Compound & Symmetry & System & Theory & Volume [Å³/atom] & experiment \\
\hline
HfSnS$_2$Se$_2$ & P3m1 & -1.5% biaxial strain parallel to (0001) & r2SCAN+rVV10 & 24 & - \\
MgCo$_6$Ge$_6$ & P6/mmm & +0.5% biaxial strain parallel to (10$\bar{1}$0) & GGA-PBE & 13 & unstrained MgCo6Ge6 (P6/mmm): volume 13.27 Å³/atom (diffraction) \\
W$_2$Co$_2$CuAl$_3$ & Pmmm & - & PET-MAD-S 1.6 (machine-learned potential) & 13 & - \\
B2 RuAl & - & -2.4% strain applied along the [110] axis & r²SCAN & 13 & unstrained RuAl (Pm-3m): volume 13.39 Å³/atom (diffraction) \\
PdCd3 & Pm-3m & - & CHGNet 0.3.0 (machine-learned potential) & 19 & - \\
H$_2$ZnSO$_5$ & P$\bar{1}$ & -1.2% biaxial strain parallel to (100) & GGA-PBEsol & 10 & unstrained H2ZnSO5 (C2/c): volume 9.83 Å³/atom (diffraction) \\
wurtzite CdSe & P6$_3$mc & - & GGA-PBEsol & 28 & volume 28.05 Å³/atom (diffraction) \\
NaLaPd10 & P6/mmm & - & SevenNet-l3i5 (machine-learned potential) & 19 & - \\
EuSrO$_2$ & P2/m & +3.6% strain applied along the [001] axis & r²SCAN & 17 & - \\
Hf2ZrNbO8 & Pmm2 & +1.2% uniaxial strain along [001] & GGA-PBEsol & 11 & - \\
Ge$_7$Sn & P3m1 & -1.5% biaxial strain parallel to (0001) & GFN1-xTB (tight binding) & 25 & - \\
Ge3Si7 & R3m & at 6 GPa & GGA-PBE & 20 & - \\